First-principles data

TiGeO4 (Cmmm) by DD-r2SCANH with spin-orbit coupling -> calculated band gap 3.40 eV
LaGeS3 (P21/c) by r2SCAN+rVV10 -> volume 23.6 Å³ per atom
In3Sr7N2(100) (Cmmm) by DFT (r2SCAN) -> work function 2.76 eV
HgRb2O2 (I4/mmm) by r2SCAN+rVV10 -> volume 23.6 Å³ per atom [experiment: volume 24.39 Å³/atom (diffraction)]
Zr7Sr2O16 (R-3), Ni_i defect by r2SCAN, against HSE06's band edges -> defect's donor level, below the conduction-band bottom 2.39 eV, defect's deepest level, from the nearer band edge 2.81 eV, defect's acceptor level, above the valence-band top 4.75 eV
Rh2Ac5O12 (C2/m) by hybrid DFT (HSE06) -> calculated band gap 0.12 eV
InAu2Mg7(118) (I4/mmm) by DFT (r2SCAN) -> surface energy 0.87 J/m²
Al2C3N6 (R-3c) by r2SCAN+rVV10 -> volume 10.5 Å³ per atom
NbZr2B6(10-13) (P6/mmm) by DFT (r2SCAN) (remark: on (10−13), next to B, Nb and Zr) -> energy of H2's fragments side by side in r2SCAN -1.47 eV
zircon VGdO4(100), on: anion, u: V 3 by r2SCAN+U with 3 eV on V -> adsorption energy of H on an anion -0.50 eV
Sm2Rh3Ge (R-3m), (0001) surface by RPBE (remark: on (0001), next to Rh and Sm) -> barrier to splitting gaseous N2 in RPBE 0.75 eV, barrier to splitting adsorbed N2 in RPBE 1.30 eV, transition-state energy for splitting N2 in RPBE 0.75 eV
In2CdSeS3(001) (Imm2) by DFT (r2SCAN) (remark: may be polar) -> surface energy 0.57 J/m²
ZnCdSi2P4 (I-4), Na_Zn defect by the study of a defect (r2SCAN, against HSE06's band edges, with one trapped carrier's self-interaction removed) -> defect's formation energy in mid-gap, under the growth that favours it 0.94 eV, defect's formation energy in mid-gap on its cheapest site, under the growth that favours it 0.94 eV
ZnCd2S3 (Imm2) by r2SCAN+rVV10 -> net moment 0.00 μB per atom
Mg2HfSnS6O24 (R3) by DFT (r2SCAN) -> net moment 0.00 μB per atom
HoO2H2Br (P21/m) by HSE06+D3 (remark: 4f levels left out) -> calculated least direct gap 5.19 eV, calculated band gap with spin-orbit coupling 5.05 eV
PtAgO2 (P2/m) by G0W0@r2SCAN (with r2SCAN's spin-orbit coupling added) -> calculated least direct gap by G0W0 with spin-orbit coupling 1.67 eV, calculated excess of the least direct gap over the band gap by G0W0 with spin-orbit coupling 0.28 eV
VNb3S6 (P6322) by DFT (r2SCAN) -> volume 17.8 Å³ per atom
InAg2CsS3 (P21/c) by r2SCAN+rVV10 -> volume 23.9 Å³ per atom
NiGeO3 (R-3) by hybrid DFT (HSE06) -> calculated least direct gap 4.86 eV, calculated band gap with spin-orbit coupling 4.75 eV
CaSbO3 (R3) by hybrid DFT (HSE06) -> calculated least direct gap 3.53 eV, calculated band gap with spin-orbit coupling 3.42 eV
Y2Ba3F12 (P4/mbm) by DFT (r2SCAN) -> energy of formation -4.33 eV per atom
Th5Ge4Se(011) (Immm) by r2SCAN+rVV10 -> work function 3.41 eV
KTlGeTe5 (I4/mcm), (100) surface by r2SCAN+rVV10 -> surface energy 0.29 J/m²
Al4Ni2Sc3 (Cmcm) by DFT (r2SCAN) -> density 4.12 g/cm³, energy above competing phases 3 meV/atom, cohesive energy 4.61 eV/atom, states at Fermi level 0.51 per eV per atom
La3Ni (Pnma), (011) surface by DFT (r2SCAN) -> surface energy 0.80 J/m²
Ga12Au7Ba2 (P-3) by DFT (r2SCAN) -> net moment 0.00 μB per atom
BeV20Si4C7(102) (Cmm2) by DFT (r2SCAN) -> surface energy 2.98 J/m²
Al12Mg16Sr(211) (I-43m) by DFT (r2SCAN) -> surface energy 0.79 J/m²
Rh2Sc7Te2 (Imm2) by DFT (r2SCAN) -> volume 22.0 Å³ per atom
GaNi4Fe3 (I4/mmm) by r2SCAN, from the Fermi surface -> mean plasma frequency 4.78 eV
NbSiTe6 (C2/m) by r2SCAN+rVV10 -> density 6.42 g/cm³, energy above competing phases 60 meV/atom, cohesive energy 3.54 eV/atom, states at Fermi level 0.45 per eV per atom